| Crystal | Symmetry | Case | Functional | Remark | Formation energy [eV/atom] | experiment |
|---|---|---|---|---|---|---|
| CHf2N2Nb | Imm2 | - | DFT-PBEsol | doubtful: it includes the strain energy of another functional's geometry | -1.48 | - |
| sodium bromide | P63/mmc | P-62m starting geometry | DFT (r2SCAN) | - | -1.84 | NaBr (Fm-3m): formation enthalpy = -361 kJ/mol (compiled standard enthalpy) |
| AlGaIn3P5 | Cm | - | PBE+D4 | doubtful: it includes the strain energy of another functional's geometry | -0.29 | - |
| Mo4SSeTe6 | P3m1 | - | DFT (LDA) | doubtful: it includes the strain energy of another functional's geometry | -0.41 | - |
| ScNbSn4 | F222 | - | DFT-PBE | doubtful: it includes the strain energy of another functional's geometry | -0.24 | - |
| KNbO6W | Imma | - | DFT-PBEsol | - | -2.44 | - |
| RbKLa2S4 | C2/m | - | DFT-PBE | - | -1.92 | - |
| AlCuPt6 | P4/mmm | - | DFT (r2SCAN) | doubtful: it includes the strain energy of another functional's geometry | -0.41 | - |
| LaRbSi4 | Pmmm | - | DFT (r2SCAN) | doubtful: it includes the strain energy of another functional's geometry | -0.27 | - |
| Cd3SSeTe | P3m1 | - | PET-OMat-S (machine-learned potential) | - | -0.55 | - |
| L11 AgPt | R-3m | - | TPSS | - | -0.06 | - |
| Mo3N4Zr | P-6m2 | ordered, space group P3m1, 6% unlike pairs | PET-MAD-S 1.6 (machine-learned potential) | - | -0.72 | - |
| Ag2AlGaO4 | P-6m2 | - | DFT-PBE | - | -1.57 | - |
| HfTa3Si4 | Pm | - | LAK | doubtful: it includes the strain energy of another functional's geometry | -0.46 | - |
| La6PbSn | P4/mmm | - | DFT (r2SCAN) | - | -0.52 | - |
| ordered GeS0.25Se0.75 | Cc | - | rev-vdW-DF2 | - | -0.29 | - |
| Ge3NiRu5Si3 | Imm2 | - | DFT-PBEsol | - | -0.40 | - |
| silver aluminum telluride | P-3m1 | - | DFT-PBEsol | - | -0.17 | - |
| SSeTa | P-6m2 | - | MACE-MPA-0 (machine-learned potential) | doubtful: it includes the strain energy of another functional's geometry | -0.92 | - |
| CrMnTe2 | P4/mmm | - | DFT-PBE | - | -0.02 | - |
| SnGe3 | P-4m2 | - | DFT-PBE | - | 0.04 | - |
| GdIn4Na7 | C2221 | - | PBE+U | - | -0.09 | - |
| AgCuPdSn | F-43m | - | WC | - | -0.15 | - |
| CdO2Sn | P4mm | - | MACE-MPA-0 (machine-learned potential) | doubtful: it includes the strain energy of another functional's geometry | -1.11 | - |